Sn2AuPt (P-3m1, No. 164), (11-20) surface, 8.6 Å film by GGA-PBE -> average nearest-neighbor distance 2.729 angstrom, distance between the top and bottom atomic planes of the slab 6.704 angstrom, separation of the closest pair of atoms 2.682 angstrom
PtLaSb (F-43m, No. 216) by r²SCAN -> cell volume per atom 26.7 A^3/atom
NbTaK2O6 (Fm-3m, No. 225) by GGA-PBEsol -> formation energy referenced to the Pm-3m phases of KNbO3 and KTaO3 0.390 meV atom⁻¹
LiCuS (P42/mmc) by PET-OMat-S (machine-learned potential) -> softest optical mode frequency at q = 0 (negative if unstable) 45.31 cm^-1
TaCrO4 (Cmmm, No. 65), (010) surface, 13.1 Å film by GGA-PBE -> work function φ 5.10 eV
Ga4CaO7 (C2/c, No. 15), neutral vacant O site (site 4 of 4), 24-atom cell, from the pure elements by GGA-PBEsol (remark: doubtful: it includes the strain energy of another functional's geometry) -> defect formation enthalpy ΔHf 4.64 eV
AlGa4P5 (Imm2, No. 44) by PET-MAD-S 1.6 (machine-learned potential) -> heat of formation -0.56 eV per atom
Nb2CN (Pm) by r2SCAN+rVV10 -> electronic DOS in a window of about ±0.4 eV centered on the Fermi energy 0.339 states/eV per atom
Pt6Se5STe6 (P31m, No. 157) by r2SCAN+D3(BJ) -> heat of formation -0.40 eV per atom
Ge3Si7 (Cm, No. 8), As-on-Si substitution (site 6 of 7), 1 in 21 by GGA-PBE -> ΔE_sub 0.50 eV
corundum-type Ti2O3 (R-3c, No. 167) by GGA-PBEsol -> cell volume per atom 10.2 A^3/atom; vs measured: volume 10.53 Å³/atom (diffraction)
AuAlSe2 (Pmn21), sheet, 2 layers by HSE06@PBE -> calculated smallest direct gap 1.206 eV
Al2PAs (R3m), (11-20) surface, 17.8 Å film by GGA-PBEsol -> IP 5.47 eV
BiY3O4S2 (Amm2, No. 38) by GGA-PBEsol -> static εr 54.2
face-centered cubic Tc, (001) surface, 21.3 Å film by GGA-PBE -> electronic DOS in a window of about ±0.2 eV centered on the Fermi energy 1.167 states/eV per atom
Ga2InAlSbAs3 (Pm, No. 6) by GGA-PBEsol -> heat of formation -0.23 eV per atom